Computed values

| Formula | Symmetry | Case | observed | Method | Result |
|---|---|---|---|---|---|
| CaF5Fe | #15 | compare: mixture | CaF5Fe (P21/c): volume 14.11 Å³/atom (diffraction) | RPBE | V0 (RPBE) 15.75 Å³/atom; RPBE formation energy -2.866 eV per atom; largest magnetic moment on any atom in GGA-RPBE 3.88 μ_B |
| TaPO2N2 | I41md | compare: mixture | - | RPBE | V0 (RPBE) 10.69 Å³/atom; RPBE formation energy -1.300 eV per atom |
| W2Te3Se | R3m | compare: mixture | - | RPBE | V0 (RPBE) 33.96 Å³/atom; RPBE formation energy -0.163 eV per atom |
| Ce3Si2B12 | Cmmm | compare: elements | - | RPBE | V0 (RPBE) 11.85 Å³/atom; RPBE formation energy -0.532 eV per atom; largest magnetic moment on any atom in GGA-RPBE 0.68 μ_B |
| GeNiZn | #216 | compare: mixture | - | RPBE | V0 (RPBE) 15.64 Å³/atom; RPBE formation energy -0.153 eV per atom |
| O6SrTi2U | #31 | compare: mixture | - | RPBE | V0 (RPBE) 12.58 Å³/atom; RPBE formation energy -2.800 eV per atom; largest magnetic moment on any atom in GGA-RPBE 2.00 μ_B |
| TaZn3 | #221 | compare: unasked | - | RPBE | V0 (RPBE) 15.56 Å³/atom; RPBE formation energy -0.046 eV per atom |
| Pt2SnSi | Pmn21 | compare: mixture | - | RPBE | V0 (RPBE) 18.01 Å³/atom; RPBE formation energy -0.546 eV per atom |
| Br5KLi4 | #4 | compare: mixture | - | RPBE | V0 (RPBE) 31.23 Å³/atom; RPBE formation energy -1.583 eV per atom |
| AlAuLa | #44 | compare: elements | - | RPBE | V0 (RPBE) 24.49 Å³/atom; RPBE formation energy -0.759 eV per atom |
| BaCu2Sn2 | #12 | compare: mixture | - | RPBE | V0 (RPBE) 25.77 Å³/atom; RPBE formation energy -0.330 eV per atom |
| K2S9Si4 | #1 | compare: mixture | - | RPBE | V0 (RPBE) 28.24 Å³/atom; RPBE formation energy -0.764 eV per atom |